Simulation summary

| crystal | space group | system | measured | theory | remark | volume [Å³ per atom] |
|---|---|---|---|---|---|---|
| Co1 Fe3 Mn3 | No. 8 | (100)-plane biaxial strain: +0.5% | - | DFT (r2SCAN) | doubtful | 10 |
| Ag3Cu2CoSn2 | R3m | - | - | MACE-MPA-0 (machine-learned potential) | - | 17 |
| spinel Sn3N4 | Fd-3m | - | - | DFT (LDA) | - | 13 |
| Ta10Ge3Si3 | Fmm2 | +1% uniaxial strain along [001] | - | PET-OMat-S (machine-learned potential) | - | 17 |
| Al2 Bi1 La1 O6 | No. 121 | - | - | DFT-PBE | - | 11 |
| Pb3 S4 Zn1 | No. 166 | - | - | MACE-MPA-0 (machine-learned potential) | - | 24 |
| ordered BaZr0.5Ti0.5O3 | No. 123 | -0.8% uniaxial deformation along [110] | - | DFT (r2SCAN) | - | 14 |
| C2 Pb1 Sn1 | No. 115 | - | - | PET-OMAD-S (machine-learned potential) | - | 17 |
| CO2 | P6222 | at 6 GPa | CO2 (Pa-3) at ambient pressure: volume 14.82 Å³/atom (150 K, diffraction) | AM05 | - | 8 |
| ordered In0.5Ga0.5Se | No. 187 | - | - | PBE+D4 | - | 27 |
| ordered Hf0.5Zr0.25Ti0.25O2 | No. 115 | (001)-plane biaxial strain: +2.4% | - | rSCAN | - | 14 |
| orthorhombic perovskite CaTiO3 | - | (001)-plane biaxial strain: +1% | unstrained CaTiO3 (Pnma): volume 11.17 Å³/atom (298 K, diffraction) | DFT-PBEsol | - | 11 |
| ordered Mg0.5Zn0.5O | No. 166 | - | - | PET-OMAD-S (machine-learned potential) | - | 10 |
| Mg3 Si2 Y1 | No. 191 | - | - | PET-MAD-S 1.6 (machine-learned potential) | - | 21 |
| Fe1 Ni1 Pd1 Pt1 | No. 47 | -2% uniaxial deformation along [001] | - | EAM (force field) | - | 13 |
| CsCl-type InRh | Pm-3m | - | volume 16.32 Å³/atom (diffraction) | vdW-DF-C09 | - | 17 |
| Co3 Rh1 | No. 221 | - | - | DFT-PBE | - | 12 |
| ordered LiTa0.5Nb0.5O3 | No. 146 | (11-20)-plane biaxial strain: +2.25% | - | DFT-PBEsol | - | 11 |
| KLaO2 | R-3m | +3.6% biaxial strain in the (10-10) plane | unstrained KLaO2 (R-3m): volume 18.49 Å³/atom (diffraction) | DFT-PBE | - | 20 |
| Hg1 Pb1 Te3 Zn1 | No. 44 | - | - | DFT (r2SCAN) | - | 37 |
| Fe1 H4 Na1 | No. 65 | - | - | rev-vdW-DF2 | - | 9 |
| Hf1 O4 Si1 | No. 166 | - | Hf1 O4 Si1 (I41/amd): volume 10.73 Å³/atom (diffraction) | PET-MAD-S 1.6 (machine-learned potential) | - | 23 |
| ordered CdSe0.5Te0.5 | No. 166 | - | - | DFT-PBE | - | 26 |
| Be2 Si1 | No. 225 | (001)-plane biaxial strain: -0.5% | - | SevenNet-l3i5 (machine-learned potential) | - | 12 |